Calculated properties

Compound & Symmetry & Case & Theory & Remark & Result & observed \\
\hline
ordered Ba0.5Sr0.5O & P63/mmc, #194 & - & hybrid DFT (HSE06) & - & total magnetic moment per atom 0.00 Bohr magnetons per atom & - \\
NaBeSb & P63/mmc, #194 & - & hybrid DFT (HSE06) & - & calculated smallest direct gap 2.13 eV; calculated band gap with SOC 1.28 eV & - \\
In2ZrCl6 & Fm-3m & - & hybrid DFT (HSE06) & - & calculated smallest direct gap 3.86 eV & - \\
Li2MgSiS4 & Pna21, #33 & - & DFT (r2SCAN) & - & total magnetic moment per atom 0.00 Bohr magnetons per atom & - \\
ordered W0.5Mo0.5O3 & Pc, #7 & - & DFT (r2SCAN) & without LO-TO splitting & maximum zone-center phonon frequency (no LO-TO splitting) 1046 cm^-1 & - \\
Lu2O2Se (lutetium oxyselenide) & P-3m1, #164 & - & hybrid DFT (HSE06) & - & formation energy per atom -3.20 eV/atom & - \\
double perovskite barium indium tantalate & - & - & hybrid DFT (HSE06) & - & calculated smallest direct gap 5.93 eV & - \\
3R-zirconium(II) chloride & R3m, #160 & - & r²SCAN+D4 & - & lowest optic-mode frequency ω_opt,min 197 cm^-1; highest zone-centre vibrational frequency including the LO shift 350 cm^-1; total width of the hyperbolic bands 13 cm^-1; lowest polar phonon frequency 256 cm^-1 & - \\
CaSnTeO6 & P312 & - & DFT (r2SCAN) & - & total magnetic moment per atom 0.00 Bohr magnetons per atom & - \\
BiTe (bismuth monotelluride) & Fm-3m, #225 & - & r²SCAN+rVV10 & - & ρ 8.40 g/cm^3; energy above the convex hull of competing phases 159 meV/atom; E_coh per atom 2.60 eV/atom; Fermi-level density of states 0.70 per eV per atom & BiTe (tsumoite, P-3m1): density = 8.16 g/cm³ (measured specific gravity) \\
MnSbO4 & Cmmm, #65 & - & r²SCAN+rVV10 & - & DOS effective mass of electrons mde 13.04 m_e; m*e along the lightest axis 3.10 m_e; largest principal value of the conduction-band effective mass tensor 19.54 m_e; interband spacing to the next-higher band at the electron band edge 1.21 eV; density of states effective mass of holes mdh 10.77 m_e; lowest hole effective mass in any crystal direction 2.07 m_e & - \\
Pt3Ga7 & Im-3m, #229 & - & DFT (r2SCAN) & - & cell volume per atom 17.0 Å³ per atom & - \\
ScRh3Ir2 & R-3m, #166 & - & DFT (r2SCAN) & - & cell volume per atom 14.5 Å³ per atom & - \\
Li2Rh3Ge & R-3m, #166 & - & DFT (r2SCAN) & - & formation energy per atom -0.24 eV/atom & - \\
CsBrF & I4/mmm, #139 & - & DFT (r2SCAN) & - & total magnetic moment per atom 0.00 Bohr magnetons per atom & - \\
LaRu2Si2 & I4/mmm, #139 & - & DFT (r2SCAN) & - & electron-phonon resistivity at 300 K 16.7 μΩ cm & - \\
SrIrB & Cmce, #64 & - & DFT (r2SCAN) & - & spin polarization of the current (negative for minority spin) 0.0 %; min. plasma freq. over all directions 1.28 eV; largest plasma energy ħω_p along any direction 2.90 eV; ρλ product 37.4 10⁻¹⁶ Ω m²; ρ0λ along the optimal transport axis 28.3 10⁻¹⁶ Ω m²; resistivity × electron MFP, worst axis 100.0 10⁻¹⁶ Ω m² & - \\
Li4ZnGaAl2 & P-4m2, #115 & - & DFT (r2SCAN) & - & total magnetic moment per atom 0.00 Bohr magnetons per atom & - \\
CsBaAuHg3 & P3m1 & - & DFT (PBEsol) & - & electrical resistivity of a square nanowire 8 nm wide at room temperature 83.4 μΩ cm & - \\
IrSn2 & Fm-3m, #225 & - & r²SCAN, from the optical spectrum & - & Drude plasma frequency 6.00 eV & - \\
Ta2O4ICl & Amm2 & - & DFT (r2SCAN) & - & ε(0) 71.4 & - \\
ThAl3 & P63/mmc, #194 & - & r²SCAN+rVV10, from the Fermi surface & - & ⟨ωp⟩ 4.60 eV & - \\
LiZn4N3 & R-3m & - & DFT (r2SCAN) & - & ρ 5.78 g/cm^3; E_coh per atom 2.84 eV/atom & - \\
ScFePtGa7 & I4mm & - & DFT (r2SCAN) & - & formation energy per atom -0.40 eV/atom & - \\
PtBe & P213, #198 & - & r²SCAN, from the optical spectrum & - & Drude plasma frequency 4.42 eV & - \\
NiPtGe & P4/nmm, #129 & - & DFT (PBEsol) & - & electron-phonon resistivity at 300 K 12.0 μΩ cm & - \\
KIO3 (potassium iodate) & Pnma, #62 & - & DFT (r2SCAN) & - & cell volume per atom 18.8 Å³ per atom & KIO3 (P1): volume = 17.78 Å³/atom (diffraction) \\
zinc-blende InP & F-43m & - & DFT (r2SCAN) & - & electron effective mass 0.08 m_e & electron mass = 0.077 m_e (at Γ) \\
LaRh3B2 & P6/mmm, #191 & - & r²SCAN, from the Fermi surface & - & ⟨ωp⟩ 5.08 eV & - \\
MnP-type iridium monosilicide & - & wavelength: 633, thickness: 10 & r²SCAN, from the optical spectrum & - & Drude plasma frequency 3.81 eV & - \\
TlLaCd3Se5 & P3m1, #156 & - & r²SCAN+rVV10 & - & ρ 5.99 g/cm^3; energy above the convex hull of competing phases 35 meV/atom; E_coh per atom 3.47 eV/atom & - \\
Y3Ag2Hg3 & P-62m, #189 & - & r²SCAN+rVV10, from the Fermi surface & - & ⟨ωp⟩ 4.69 eV & - \\